DFT results

With DFT-PBEsol, we obtain for α-molybdenum diboride (at 10 GPa) a second-order elastic constant C$_{13}$ of 284.7 GPa, a second-order elastic constant C$_{33}$ of 451.3 GPa, a second-order elastic constant C$_{44}$ of 187.8 GPa, a Poisson's ratio (Voigt–Reuss–Hill average) of 0.281, an isotropic aggregate V$_{P}$ of 8.842 km/s and a transverse acoustic velocity v$_{T}$ in polycrystalline form of 4.878 km/s. Calculations on stishovite (SiO2) (P42/mnm) with DFT-PBEsol yield a bulk modulus B of 294 GPa. Experimentally, it has a bulk modulus of 302 GPa (rutile-type (stishovite), ultrasonic interferometry).